Calculated properties

Within LDA, ordered RbBr0.75Cl0.25 (space group Im-3m) is found to have a one-third of the trace of the high-frequency dielectric tensor of 2.973, a directionally averaged long-wavelength refractive index of 1.724 and a double refraction (ne − no) of 0.000.
Within PBEsol, AlB2N2P (space group P3m1) (remark: doubtful) is found to have a one-third of the trace of the high-frequency dielectric tensor of 6.788 and a directionally averaged long-wavelength refractive index of 2.605.
When PbTe (Fm-3m) is measured, the electronic permittivity is 32.8 (NaCl type, 300 K) and the refractive index is 5.48 (at 18520 nm). rock-salt PbTe was studied in PBE (remark: doubtful), where its one-third of the trace of the high-frequency dielectric tensor equals 26.33 and its directionally averaged long-wavelength refractive index equals 5.131.
Ga2AlAs3 (space group Imm2) was studied in PBEsol (remark: doubtful), where its one-third of the trace of the high-frequency dielectric tensor equals 12.51 and its directionally averaged long-wavelength refractive index equals 3.538.
Within PBEsol, rock-salt YbSe (space group Fm-3m) is found to have a one-third of the trace of the high-frequency dielectric tensor of 6.152, a directionally averaged long-wavelength refractive index of 2.480 and a double refraction (ne − no) of 0.000.
Experiment gives ScN (Fm-3m) an electronic permittivity of 8.3 (film, spectroscopic ellipsometry) and a refractive index of 2.46. h-ScN was studied in PBE (remark: doubtful), where its one-third of the trace of the high-frequency dielectric tensor equals 8.176 and its directionally averaged long-wavelength refractive index equals 2.859.
HfPN3 (space group Amm2) was studied in PBEsol (remark: doubtful), where its one-third of the trace of the high-frequency dielectric tensor equals 5.487 and its directionally averaged long-wavelength refractive index equals 2.342.
Within PBE, ordered Cd0.5Zn0.5S0.5Se0.5 (space group Pmm2) (+0.8% uniaxial strain along [001]) (remark: doubtful) is found to have a one-third of the trace of the high-frequency dielectric tensor of 6.977 and a directionally averaged long-wavelength refractive index of 2.642.
Within PBE+D3(BJ), Mg2PI (space group R3m) (remark: doubtful) is found to have a one-third of the trace of the high-frequency dielectric tensor of 5.732.
PbZrO2Se (space group P4/mmm) was studied in PBEsol (remark: doubtful), where its one-third of the trace of the high-frequency dielectric tensor equals 11.84 and its directionally averaged long-wavelength refractive index equals 3.441.
Al3As2Sb (space group Imm2) (+0.8% uniaxial strain along [100]) was studied in PBEsol (remark: doubtful), where its one-third of the trace of the high-frequency dielectric tensor equals 10.62.
Within PBE, LaCuOSe (space group P4/nmm) (on the lattice of LaCuOTe) (remark: doubtful) is found to have a one-third of the trace of the high-frequency dielectric tensor of 8.450 and a directionally averaged long-wavelength refractive index of 2.907.
ordered CsI0.75Br0.25 (space group Im-3m) was studied in PBE, where its one-third of the trace of the high-frequency dielectric tensor equals 3.122, its directionally averaged long-wavelength refractive index equals 1.767 and its double refraction (ne − no) equals 0.000.
Experiment gives LiI (Fm-3m) an electronic permittivity of 3.8 and a refractive index of 1.955 (NaCl type, at 589 nm, 291 K). Within PBE, cubic LiI is found to have a one-third of the trace of the high-frequency dielectric tensor of 4.123, a directionally averaged long-wavelength refractive index of 2.031 and a double refraction (ne − no) of 0.000.
Within PBEsol, HfZr3S8 (space group P-43m) (remark: doubtful) is found to have a one-third of the trace of the high-frequency dielectric tensor of 14.05.
Experiment gives GeO2 (P42/mnm) an electronic permittivity of 4.1 (in the basal plane) and a refractive index of 2.05 (tetragonal, rutile). argutite (GeO2) was studied in LDA, where its one-third of the trace of the high-frequency dielectric tensor equals 4.435 and its directionally averaged long-wavelength refractive index equals 2.106.